First-principles data

InAgBr2 (space group No. 160), P = 2 GPa / PBEsol / lattice constant a 3.925 Å / lattice constant c 26.96 Å / density 5.296 g/cm³ / mean distance to the nearest neighbour 2.678 Å / shortest distance from Ag to its first shell of neighbours 2.550 Å / longest distance from Ag to its first shell of neighbours 2.632 Å
wurtzite InAs (space group P63mc), -3% biaxial strain in the (0001) plane / PET-OMAD-S (machine-learned potential) / lowest optical phonon at the zone centre (negative if imaginary) 36.68 cm⁻¹
palladium (space group No. 225) / PBE / volume 15.3 Å³ per atom [measured: volume 14.75 Å³/atom (diffraction)]
cadmium(II) iodide, 2D slab, in-plane εxx = εyy = +1% / vdW-DF2 (remark: without LO-TO splitting) / highest zone-center phonon frequency 132 cm⁻¹
hcp Ir (space group P63/mmc), at 5 GPa / WC (remark: doubtful) / mean Fermi velocity 5.380 10⁵ m/s
Zr3GeO8 (space group Pmmm), +1% uniaxial strain along [010] / rigid-ion Morse (force field) / volume 12.1 Å³ per atom [measured: unstrained Zr3GeO8 (I-42m): volume 10.91 Å³/atom (diffraction)]
Be12Co (space group I4/mmm) / PET-OMat-S (machine-learned potential) / elastic constant C44 89.92 GPa
In4Ga2PAs5 (space group No. 5), (001) in-plane biaxial strain of +0.75% / PBE / volume 27.5 Å³ per atom